## TiVO₄ in Cmmm, orthorhombic, +3% strain applied along the [001] axis
PET-OMat-S (machine-learned potential) results
cell volume per atom: 11 Å^3/atom

## Sr₂HfSnO₆ in P4/mbm, tetragonal
DFT-PBEsol results
cell volume per atom: 13 Å^3/atom

## Sn4C3Ge in P3m1
DFT-PBEsol results
cell volume per atom: 18 Å^3/atom

## Cu3Au-type PtNi₃, 4 GPa
PET-OMat-S (machine-learned potential) results
cell volume per atom: 12 Å^3/atom

## SiSn in R-3m, rhombohedral
PET-OMat-S (machine-learned potential) results
cell volume per atom: 28 Å^3/atom

## TbFe₂SiC in Cmcm, orthorhombic
DFT-PBE results
cell volume per atom: 13 Å^3/atom

## Nb₃V₃Sn₂ in R32, rhombohedral
WC results
cell volume per atom: 17 Å^3/atom

## dicalcium germanide (Ca₂Ge) in Pnma, orthorhombic
PET-MAD-S 1.6+D3(BJ) (machine-learned potential) results
cell volume per atom: 27 Å^3/atom
experimental value: Ca2Ge (P63mc): volume 31.39 Å³/atom (diffraction)